Simulation summary

At the MS2 level, Ag5SbS4 (Cmc21) (remark: it relaxed far from the starting structure) shows a V/N of 20.3 Å3/atom. Experiment gives Ag5SbS4 (Cmc21) a volume of 20.80 Å³/atom (diffraction).

According to G₀W₀@HSE06 with spin-orbit coupling, spinel ZnFe₂O₄ (Fd3̄m) (on the r2SCAN+U structure) has a calculated band gap of 3.71 eV. In the lab, it shows an optical gap of 1.91 eV.

According to optB88-vdW, Ag2 K1 S4 Sb1 (I4̄2m) has a length of lattice vector a of 6.918 Å and a c-axis lattice parameter of 8.478 Å. Experimentally, it has a = 6.886, c = 8.438 Å (crystal structure determination).

According to DFT-HSE06, B2 TiFe has a site-resolved spin magnetic moment of Ti of 1.35 Bohr magnetons and a site-resolved spin magnetic moment of Fe of 2.78 Bohr magnetons.

According to vdW-DF-cx, zinc-blende GaN (remark: without LO-TO splitting) has a highest optical phonon frequency at Γ of 534 1/cm. As measured, it has a highest zone-centre phonon of 552 cm⁻¹.

At the rVV10 level, F4 Li1 Y1 (I4₁/a) shows an enthalpy of formation of -3.93 eV/atom.

At the HSEsol level, Ba3GeS5 (Pnma) shows a calculated minimum direct band gap of 3.27 eV. Experimentally, it has a band gap of 3.0 eV (orthorhombic, single crystal).

According to DFT-r2SCAN, Cs2SO4 (Pnma) has a V/N of 20.4 Å3/atom. Experimentally, Cs2SO4 (Pnma) has a volume of 20.00 Å³/atom (diffraction).

According to MS2, B6 Na3 O13 V1 (P2₁2₁2₁) has a V/N of 10.6 Å3/atom. When it is measured, the volume is 10.77 Å³/atom (273 K, diffraction).

According to r²SCAN+D4, Cr5 Ge3 (I4/mcm) (remark: in its own antiferromagnetic order) has a net spin moment of 0.00 μB per atom.

At the HSEsol level, B6 Nd1 (Pm3̄m) shows a shear modulus of a randomly oriented polycrystal of 118 GPa, an isotropic modulus of elasticity E of 292 GPa, a Poisson coefficient ν in the isotropic approximation of 0.240, an elastic modulus C11 of 502 GPa, an elastic modulus C12 of 30.3 GPa and an elastic modulus C13 of 30.3 GPa. When B6 Nd1 (Pm-3m) is measured, the C11 is 469 GPa (single crystal, 200 K, ultrasonic) and the C12 is 73 GPa (single crystal, 200 K, ultrasonic).

According to vdW-DF2, cubic Na₂S has a K0 of 28 GPa. As measured, Na2S (Fm-3m) has a bulk modulus of 49.4 GPa (antifluorite).